Compound, Space group, System, Theory, Remark, Result, observed
ordered Mg0.25Cd0.75Te, R3m, -, r2SCAN meta-GGA, without LO-TO splitting, highest zone-center phonon 261 cm⁻¹, -
Cu4AuZr, F-43m, "biaxial ε_∥ = -0.8%, (111) plane", r2SCAN meta-GGA, without LO-TO splitting, highest zone-center phonon 335 cm⁻¹, -
Cd5SSe4, R3m, -, r2SCAN-L, -, volume 28.5 Å³ per atom, -
PbHgSe, P3m1, -, r2SCAN meta-GGA, -, bulk modulus 21 GPa, -
InBiSb2Te6, Imm2, -, HISS, -, volume 31.7 Å³ per atom, -
La3Zn2Sn2, Immm, -, TM, -, formation energy -0.68 eV per atom, -
Cd3MnSe4, R3m, -, DFT-LDA, not the ground state, magnetic moment 0.62 μB per atom, -
Gd3ScO, Pm-3m, -1.2% biaxial strain in the (001) plane, r2SCAN meta-GGA, not the ground state, "density of states within about 0.2 eV of the Fermi level 0.891 states/eV per atom; spin polarisation near the Fermi level 11.83 %; largest spin moment on one atom 7.264 μB; energy relative to the unstrained cell 2.263 meV/atom; mean in-plane stress, positive in tension -1.213 GPa", -
Pd3NiO4, Fmmm, -, SCAN+rVV10, -, density of states within about 0.4 eV of the Fermi level 0.275 states/eV per atom, -
CoCa3C4, C2/m, -, HSEsol, -, density of states within about 0.2 eV of the Fermi level 0.202 states/eV per atom, -
InAlRaTe4, I222, [100] axis strained uniaxially by -2.4%, HSE06 hybrid DFT, -, "theoretical smallest direct gap 2.251 eV; energy relative to the unstrained cell 3.166 meV/atom; uniaxial stress, positive in tension -1.094 GPa", -
LaAlSeS, Pm, -, LC-ωPBE+SOC, -, theoretical band gap 4.82 eV, -
AuLaGe2, R-3m, -, DFT (PBEsol), -, lowest optical phonon at the zone centre (negative if imaginary) 91.55 cm⁻¹; resistivity from phonons at 300 K (in the basal plane) 24.52 μΩ cm; resistivity from phonons at 300 K (along c) 33.56 μΩ cm; electron-phonon coupling constant λ 0.239; electrons' mean free path at 300 K 12.59 nm, -
AlMgY2, P4/mmm, -, DFT (PBEsol), -, phonon-limited resistivity at 300 K 43.4 μΩ cm, -
AuAgBa2Sb2, Pc, [100] axis strained uniaxially by -0.5%, HSE06 hybrid DFT, -, theoretical band gap 0.34 eV, -
Ag2Al2Se3Te, C2, -3% biaxial strain in the (001) plane, HSE06 hybrid DFT, -, theoretical smallest direct gap 2.291 eV, -
AgLuFr2Br6, Fm-3m, "uniaxial ε_[110] = +1.5%, ε_⊥ = 0", DFT (PBEsol), without LO-TO splitting, highest zone-center phonon 180 cm⁻¹, -
Ta2Nb3VN6, P-6m2, -, HSE06 hybrid DFT, -, density of states within about 0.4 eV of the Fermi level 0.183 states/eV per atom, -
RbMgSbI6, P312, -, DFT (PBEsol), -, theoretical band gap 2.51 eV, -
In2PbGeTe2, Cm, +3% biaxial strain in the (001) plane, DFT-LDA, -, volume 34.4 Å³ per atom, -
Sc2LuF9, R-3, -, r2SCAN meta-GGA, doubtful: the cell and its end members may not have kept one structure, energy of mixing from LuF3 and ScF3 in the P-3m1 structure 3.234 meV/atom, -
TiRu, Cmmm, -, SG4, -, formation energy -0.39 eV per atom, "TiRu (Pm-3m): formation enthalpy -154 kJ/mol, or -0.798 eV per atom (by calorimetry)"
Al5N2P3, R3m, -, DFT (PBEsol), -, volume 16.1 Å³ per atom, -
Rh2Ta5, I4/mmm, -, HSE06 hybrid DFT, without LO-TO splitting, highest zone-center phonon 208 cm⁻¹, -
Be3CdSTe3, R3m, -, r2SCAN meta-GGA, -, electron effective mass 0.29 electron masses, -
Bi2Mg4AsPO12, Amm2, -, HSE06 hybrid DFT, -, theoretical smallest direct gap 4.956 eV, -
LaSi2NbO8, I-4m2, -, DFT-LDA, -, formation energy -3.16 eV per atom, -
W4VZr, F-43m, -, r2SCAN meta-GGA, -, electron-phonon coupling constant λ 0.357; electrons' mean free path at 300 K 8.034 nm, -
ScGaAlN3, I4mm, "+1.6% uniaxial strain along [001], other dimensions held", DFT-LDA, -, theoretical smallest direct gap 0.749 eV, -
BiYO2I2, P4mm, -, SevenNet-l3i5+D3(BJ) (machine-learned potential), -, formation energy -2.05 eV per atom, -
ordered Mg0.5Zn0.5O, P4/mmm, -, DFT (PBEsol), -, volume 9.6 Å³ per atom, -
AgBa2P, R3m, -, DFT (PBEsol), without LO-TO splitting, highest zone-center phonon 201 cm⁻¹, -